DFT results

[RPBE] tetragonal Ti₃VO₈ (titanium vanadium oxide) in P-4m2, No. 115, at 7.5 GPa: DOS near EF (about ±0.4 eV) = 0.229 states/eV per atom, near-EF spin polarization = 90.12 %, maximum local spin moment = 0.939 Bohr magnetons
[DFT-PBEsol] tetragonal YFe₄Al₈ intermetallic in I4/mmm, No. 139, +1.6% biaxial strain in the (001) plane: DOS near EF (about ±0.4 eV) = 0.570 states/eV per atom, near-EF spin polarization = -29.63 %, maximum local spin moment = 1.441 Bohr magnetons, strain energy = 6.657 meV/atom, direction-averaged in-plane stress σip (positive for tension) = 4.671 GPa
[optB86b-vdW] tetragonal LuMn₄Al₈ intermetallic in I4/mmm, No. 139, at 4 GPa: DOS near EF (about ±0.4 eV) = 0.631 states/eV per atom
[DFT-PBE] orthorhombic LaBCO, +1.5% biaxial strain in the (001) plane (remark: doubtful): DOS near EF (about ±0.4 eV) = 0.408 states/eV per atom
[DFT-r2SCAN] monoclinic Sn₂WZrSe₄S₄ in C2/m, No. 12 (remark: doubtful: the average over energy may be far from the value at the Fermi level itself, and can even change the other way): DOS near EF (about ±0.4 eV) = 0.393 states/eV per atom
[DFT-r2SCAN] monoclinic Zr₄W₃N₇ (zirconium tungsten nitride) in C2/m, No. 12: DOS near EF (about ±0.4 eV) = 0.235 states/eV per atom
[rev-vdW-DF2] ScB5P6 in Amm2: DOS near EF (about ±0.4 eV) = 0.240 states/eV per atom
[DFT (LDA)] Cu2V3S6Te in P-62m: DOS near EF (about ±0.4 eV) = 0.424 states/eV per atom
[DFT-PBE] orthorhombic Sb₇GaP₄As₄ in Pmm2, No. 25, on the lattice of In7GaP4As4 (remark: doubtful): DOS near EF (about ±0.4 eV) = 0.476 states/eV per atom
[PW91] monoclinic HfV₂TiSi₈ (hafnium vanadium titanium silicide) in Cm, No. 8: DOS near EF (about ±0.4 eV) = 0.466 states/eV per atom
[DFT-PBEsol] yavapaiite-type MoBaP₂O₈, +2% uniaxial strain along [001], other dimensions held (remark: doubtful): DOS near EF (about ±0.4 eV) = 0.245 states/eV per atom, near-EF spin polarization = 99.37 %
[DFT-PBEsol] monoclinic ordered Si₁.₅Ge₀.₅C in Cm, No. 8, +1.5% biaxial strain in the (001) plane, other dimensions held: DOS near EF (about ±0.4 eV) = 0.148 states/eV per atom, strain energy = 5.044 meV/atom, direction-averaged in-plane stress σip (positive for tension) = 4.478 GPa
[RPBE] Ta in I4/mmm: DOS near EF (about ±0.4 eV) = 1.176 states/eV per atom
[rev-vdW-DF2] hexagonal NbMo₃Se₈ (niobium molybdenum selenide) in P-6m2, No. 187: DOS near EF (about ±0.4 eV) = 0.221 states/eV per atom
[DFT-PBE] hexagonal ScFe₃Mn₃Sn₆ intermetallic in P6mm, No. 183 (remark: doubtful: the average over energy may be far from the value at the Fermi level itself, and can even change the other way): DOS near EF (about ±0.4 eV) = 0.693 states/eV per atom
[PBE+D3(BJ)] monoclinic Pt₃TiSSe₇ in Pm, No. 6, +0.8% uniaxial strain along [010] (remark: doubtful: it relaxed to a cell whose proportions differ from the given one's by over 8%): DOS near EF (about ±0.4 eV) = 0.263 states/eV per atom, strain energy = 0.450 meV/atom, applied uniaxial stress (σ > 0 for tension) = 0.936 GPa
[GFN1-xTB (tight binding)] trigonal Sn₂Si₆CGe₇ in P3m1, No. 156: DOS near EF (about ±0.4 eV) = 0.152 states/eV per atom
[rSCAN] orthorhombic ordered Zr₀.₅Ti₄.₅Ge₃ in Amm2, No. 38: DOS near EF (about ±0.4 eV) = 0.668 states/eV per atom
[DFT-PBE] orthorhombic LaSb₂ (lanthanum diantimonide) in Cmce, No. 64, +1.2% biaxial strain in the (001) plane (remark: doubtful): DOS near EF (about ±0.4 eV) = 0.403 states/eV per atom
[optB88-vdW] monoclinic SnGeSi in Cm, No. 8, +2.4% biaxial strain in the (100) plane, other dimensions held: DOS near EF (about ±0.4 eV) = 0.129 states/eV per atom, strain energy = 11.11 meV/atom, direction-averaged in-plane stress σip (positive for tension) = 2.628 GPa
[DFT-PBE] ferberite (iron(II) tungstate) in P2/c, No. 13, -0.8% uniaxial strain along [001]: DOS near EF (about ±0.4 eV) = 0.450 states/eV per atom, near-EF spin polarization = -99.87 %, maximum local spin moment = 3.569 Bohr magnetons, strain energy = 0.511 meV/atom, applied uniaxial stress (σ > 0 for tension) = -1.662 GPa [expt.: unstrained FeWO4 (P2/c): ordered moment 4.75 μB (for Fe, 30 K, neutron powder diffraction)]
[DFT-PBE] trigonal Ni₆Co₂Si₃Ge in P3m1, No. 156, at 5 GPa: DOS near EF (about ±0.4 eV) = 0.618 states/eV per atom
[DFT-r2SCAN] monoclinic ordered TiSi₀.₆₂₅Ge₀.₃₇₅ in P2/m, No. 10: DOS near EF (about ±0.4 eV) = 0.512 states/eV per atom
[DFT-r2SCAN] trigonal Nb₂WMoS₈ (niobium tungsten molybdenum sulfide) in P3m1, No. 156, +3% biaxial strain in the (0001) plane (remark: doubtful): DOS near EF (about ±0.4 eV) = 0.357 states/eV per atom
[DFT-PBE] cubic AuMn intermetallic in Pm-3m, No. 221: DOS near EF (about ±0.4 eV) = 0.579 states/eV per atom, maximum local spin moment = 3.792 Bohr magnetons, Γ-point frequency of the computational cell's topmost phonon branch = 188.1 cm-1 [expt.: AuMn (CsCl type, tetragonally distorted at room temperature, P4/mmm): ordered moment 4.6 μB (for Mn, extrapolated to 0 K)]
[DFT-r2SCAN] hexagonal pentatantalum trisilicide (remark: doubtful: the average over energy may be far from the value at the Fermi level itself, and can even change the other way): DOS near EF (about ±0.4 eV) = 0.580 states/eV per atom
[rev-vdW-DF2] trigonal Sn₃Si₃C₄Ge₂ in P3m1, No. 156, +1% uniaxial strain along [1-100]: DOS near EF (about ±0.4 eV) = 0.150 states/eV per atom, strain energy = 0.583 meV/atom, applied uniaxial stress (σ > 0 for tension) = 1.425 GPa
[DFT-r2SCAN] trigonal Hf₂VN₃ (hafnium vanadium nitride) in P-3m1, No. 164, -2.4% biaxial strain in the (11-20) plane: DOS near EF (about ±0.4 eV) = 0.400 states/eV per atom, strain energy = 15.43 meV/atom, direction-averaged in-plane stress σip (positive for tension) = -11.37 GPa
[DFT-PBEsol] orthorhombic Ti₂CoNiSi₂ (titanium cobalt nickel silicide) in Amm2, No. 38, +3% biaxial strain in the (010) plane, other dimensions held: DOS near EF (about ±0.4 eV) = 0.769 states/eV per atom, strain energy = 30.15 meV/atom, direction-averaged in-plane stress σip (positive for tension) = 11.76 GPa
[SCAN] TiMo3Se4Te4 in P3m1, +2% biaxial strain in the (0001) plane: DOS near EF (about ±0.4 eV) = 0.278 states/eV per atom
[DFT-PBEsol] monoclinic TiCrCN in Cm, No. 8, at 3 GPa: DOS near EF (about ±0.4 eV) = 0.405 states/eV per atom, maximum local spin moment = 1.684 Bohr magnetons
[DFT-r2SCAN] AuGaSe2 in P-6m2: DOS near EF (about ±0.4 eV) = 0.588 states/eV per atom